Computed values

## Mn2FeSi (space group F-43m, cubic)
WC results
remark: doubtful
volume: 10.6 Å³ per atom

## ZrIr2Co (space group P4/mmm, tetragonal), (100) biaxial strain, ε = -2.4%
GGA-PBEsol results
calculated band gap: 0.00 eV

## KBaMo6Te6 (space group P-6)
optPBE-vdW results
density of states within about 0.4 eV of the Fermi level: 0.341 states/eV per atom

## fcc Co
PBEsol+SOC results
density of states within about 0.2 eV of the Fermi level: 1.156 states/eV per atom
largest spin moment on one atom: 1.635 μB
largest orbital moment on one atom, in size: 0.069 μB
experiment: Co (cubic close-packed (fcc), nanocrystalline, Fm-3m): ordered moment 1.8 μB (film, 21.6 nm, for Co, 300 K, SQUID magnetometry)

## CoGa2S4 (space group I-4), spins parallel
PBEsol+SOC results
net moment: 0.43 μB per atom

## Pb6SSeTe4 (space group Cm), -1% biaxial strain in the (100) plane
r2SCAN+rVV10 results
volume: 31.4 Å³ per atom

## Ta2Sn3S10 (space group P-3m1), on the lattice of Ta2Sn3Se10
LDA results
density of states within about 0.4 eV of the Fermi level: 0.340 states/eV per atom

## CmO2 (space group Fm-3m)
PBEsol+U+SOC results
net moment: 1.89 μB per atom

## ordered InBr1.5I1.5 (space group P-6, hexagonal), under 3 GPa pressure
r2SCAN+D3(BJ) results
lattice constant a: 6.988 Å
lattice constant c: 6.010 Å
density: 5.553 g/cm³
mean distance to the nearest neighbour: 2.575 Å
mean distance from the In site to its 3 nearest neighbours: 2.575 Å

## LuRuZn4 (space group F-43m, cubic)
rVV10 results
calculated band gap: 0.00 eV

## CoPt5 (space group Cmmm)
N12 results
energy of formation: -0.04 eV per atom

## MnAg2Ga (space group P4/mmm, tetragonal)
mTASK results
net moment: 0.00 μB per atom

## Y2TiIr3 (space group P4/mmm, tetragonal)
PET-MAD-S 1.6 (machine-learned potential) results
remark: without LO-TO splitting
top optical phonon: 281 cm⁻¹

## HfS2Br2 (space group C2/m, monoclinic), (001) biaxial strain, ε = +1.5%
rev-vdW-DF2 results
energy relative to the unstrained cell: 3.046 meV/atom
mean in-plane stress, positive in tension: 1.271 GPa

## RbPb2F5 (space group I4/mmm, tetragonal)
r2SCAN+rVV10 results
lowest optical phonon at the zone centre (negative if imaginary): 60.02 cm⁻¹

## Hg2CdSeTe2 (space group P3m1, trigonal)
PET-OMat-S (machine-learned potential) results
volume: 34.6 Å³ per atom

## Fe5Co4Ni (space group P4/m, tetragonal), +4.5% shear deformation between [100] and [001]
GGA-PBEsol results
density of states within about 0.2 eV of the Fermi level: 0.982 states/eV per atom
spin polarisation near the Fermi level: -69.98 %
largest spin moment on one atom: 2.687 μB
energy relative to the unstrained cell: 9.953 meV/atom
shear stress: 6.392 GPa

## Sn3Si4C3 (space group R3m, rhombohedral)
PET-OMat-S (machine-learned potential) results
shear modulus (Hill average): 45.95 GPa
Young's modulus (Hill average): 116.7 GPa
elastic constant C11: 133.8 GPa
elastic constant C12: 41.73 GPa
elastic constant C13: 60.26 GPa
elastic constant C33: 186.8 GPa

## Ti6AlGaN2 (space group Amm2)
SevenNet-0 (machine-learned potential) results
energy of formation: -1.06 eV per atom

## TiAl3-type VPt3
LDA results
volume: 14.1 Å³ per atom
experiment: volume 14.36 Å³/atom (diffraction)

## ordered TaGa0.75Al0.25 (space group Pmm2, orthorhombic)
r²SCAN results
longest distance from Ga to its first shell of neighbours: 2.925 Å

## HfNi4Cd (space group F-43m)
GGA-PBEsol results
bulk modulus: 190 GPa

## PbTe3 (space group P4/nmm, tetragonal)
SG4 results
volume: 31.7 Å³ per atom

## Sn3Cd2S5 (space group R3m, rhombohedral)
LAK results
calculated band gap: 1.19 eV

## NpAlGa (space group P6/mmm), P6/mmm order with 40% unlike pairs
PBEsol+SOC results
net moment: 1.03 μB per atom

## Ca3C (space group Cmme, orthorhombic)
HSE06 results
energy of formation: 0.54 eV per atom

## C30H12O4 (space group P-1, triclinic)
LDA results
hole mass (harmonic mean over directions): 2.488 m_e

## Mg2ZrCu (space group P4/mmm, tetragonal)
GGA-PBEsol results
calculated band gap: 0.00 eV

## Cd3Hg2ZnS6 (space group P3m1)
r²SCAN results
remark: without LO-TO splitting
top optical phonon: 324 cm⁻¹

## Ir2CoPdSi2 (space group P3m1, trigonal)
GGA-PBEsol results
net moment: 0.12 μB per atom

## CH7N7O4 (space group Pc), at 1 GPa
LDA results
calculated smallest direct gap: 2.016 eV

## CaGa4O7 (space group C2/c, monoclinic), +1% [010] uniaxial strain
HSE06 results
calculated smallest direct gap: 4.404 eV